{"compound": "cubic gallium monoarsenide", "system": "at 4 GPa", "method": "HSE06@PBE", "calculated minimum direct band gap [eV]": 1.355, "experiment": "GaAs (sphalerite, F-43m) at ambient pressure: band gap 1.43 eV (at Γ)"}
{"compound": "PtFe", "space_group": "Pm-3m", "system": "on the lattice of CoFe", "method": "DFT (PBE)", "electronic DOS in a window of about ±0.2 eV centered on the Fermi energy [states/eV per atom]": 1.318, "mean Fermi velocity ⟨vF⟩ [10⁵ m/s]": 3.667, "spin polarization near EF [%]": -43.52, "C11 [GPa]": 309.9, "C12 [GPa]": 480.9, "C44 [GPa]": 205.7}
{"compound": "Al2B4N3As3", "space_group": "No. 156", "system": "using the Al2B4N3P3 cell parameters", "method": "DFT (LDA)", "remark": "doubtful", "electronic DOS in a window of about ±0.4 eV centered on the Fermi energy [states/eV per atom]": 0.298}
{"compound": "Ca2Mg4AsBi3", "space_group": "No. 8", "method": "MACE-MPA-0 (machine-learned potential)", "bulk modulus B0 [GPa]": 38}
{"compound": "Ga2PSb", "space_group": "P-4m2", "method": "PBE+D3(BJ)", "mean atomic volume [Å³ per atom]": 24.4}
{"compound": "Ta3V3N4", "space_group": "No. 99", "method": "PET-OMat-S (machine-learned potential)", "remark": "without LO-TO splitting", "maximum zone-center phonon frequency (no LO-TO splitting) [cm^-1]": 661}
{"compound": "gamma-HMnO2", "space_group": "No. 14", "system": "at 4 GPa", "method": "DFT (PBEsol)", "electron effective mass m* [m_0]": 1.53}
{"compound": "ordered HgS0.75Se0.25", "space_group": "No. 6", "method": "DFT (PBEsol)", "mean atomic volume [Å³ per atom]": 26.4}
{"compound": "Zn2Ga3AlO8", "space_group": "No. 166", "method": "DFT (PBEsol)", "electron effective mass m* [m_0]": 0.26}
{"compound": "BaCaCu2Se4", "space_group": "No. 123", "method": "DFT (PBE)", "mass per unit volume [g/cm3]": 4.989, "average nearest-neighbour interatomic distance [Å]": 2.662, "unit cell dimension a [Å]": 4.925, "length of lattice vector c [Å]": 8.513, "average distance from the Ba site to its 8 nearest neighbors [Å]": 3.376}
{"compound": "In2VCS", "space_group": "No. 187", "method": "SevenNet-0 (machine-learned potential)", "mean atomic volume [Å³ per atom]": 19.0}
{"compound": "cubic perovskite BaRuO3", "space_group": "Pm-3m", "system": "at 4 GPa", "method": "DFT (LDA)", "remark": "without LO-TO splitting", "maximum zone-center phonon frequency (no LO-TO splitting) [cm^-1]": 584, "experiment": "BaRuO3 (9-layer polytype, R-3m) at ambient pressure: highest zone-centre phonon 625 cm⁻¹ (single crystal, 300 K, Raman scattering)"}
{"compound": "MgCdSn2As4", "space_group": "No. 82", "method": "DFT (PBEsol)", "mean atomic volume [Å³ per atom]": 27.8}
{"compound": "rorisite (CaFCl)", "space_group": "No. 129", "system": "+1.2% (100) biaxial strain", "method": "AM05", "ΔE vs. the undeformed cell [meV per atom]": 1.439, "mean biaxial stress (tension positive) [GPa]": 1.110}
{"compound": "rock-salt scandium(III) nitride", "space_group": "No. 225", "method": "DFT (r2SCAN)", "calculated Eg [eV]": 0.37, "experiment": "band gap 0.9 eV"}
{"compound": "PdPt2Ni9", "space_group": "P4/mmm", "method": "DFT (PBE)", "electronic DOS in a window of about ±0.4 eV centered on the Fermi energy [states/eV per atom]": 1.512, "spin polarization near EF [%]": -59.79, "max. atomic spin moment ms [μ_B]": 0.741}
{"compound": "ordered SnS1.75Se0.25", "space_group": "No. 160", "system": "-0.8% (10-10) biaxial strain", "method": "HSE06@PBE", "calculated Eg [eV]": 1.56}
{"compound": "GaBNAs", "space_group": "No. 187", "system": "+2% strain along [11-20], no Poisson relaxation", "method": "PET-OMAD-S+D3(BJ) (machine-learned potential)", "lowest zone-centre optic mode frequency (negative when imaginary) [cm^-1]": 37.52}
{"compound": "Mg2SnGeN4", "space_group": "No. 7", "system": "+2% strain along [001], no Poisson relaxation", "method": "DFT (PBE)", "directionally averaged hole effective mass (harmonic mean) [m_0]": 0.508}
{"compound": "CuCl", "space_group": "Fm-3m", "method": "GFN1-xTB (tight binding)", "G_VRH [GPa]": 25.37, "isotropic Young's modulus in the Voigt–Reuss–Hill (VRH) scheme [GPa]": 69.22, "energy difference ΔE with respect to the wurtzite phase [meV per atom]": 45.43, "Poisson's ratio (Hill)": 0.364, "longitudinal sound velocity vl (polycrystalline) [km/s]": 4.920, "experiment": "CuCl (F-43m): shear modulus 8.9 GPa, Young's modulus 24.8 GPa; CuCl (zincblende, F-43m): Poisson's ratio 0.396 (Hill average from single-crystal stiffnesses, ultrasonic pulse), longitudinal speed of sound 3.512 km/s (Hill average from single-crystal stiffnesses, ultrasonic pulse)"}
{"compound": "C54 titanium disilicide", "space_group": "No. 70", "method": "DFT (LDA)", "mean atomic volume [Å³ per atom]": 13.5, "experiment": "volume 14.14 Å³/atom (diffraction)"}
{"compound": "ordered Si0.125Ge0.875", "space_group": "No. 25", "system": "+2% (100) biaxial strain, out-of-plane dimension fixed", "method": "CHGNet 0.3.0 (machine-learned potential)", "ΔE vs. the undeformed cell [meV per atom]": 6.307, "mean biaxial stress (tension positive) [GPa]": 2.023}
{"compound": "Ba2LaSbO6", "space_group": "No. 148", "system": "+1% (0001) biaxial strain", "method": "DFT (PBE)", "calculated Eg [eV]": 3.75}
{"compound": "ordered ZnS0.5Se0.5", "space_group": "No. 115", "method": "DFT (PBEsol)", "heat of formation [eV/atom]": -0.73}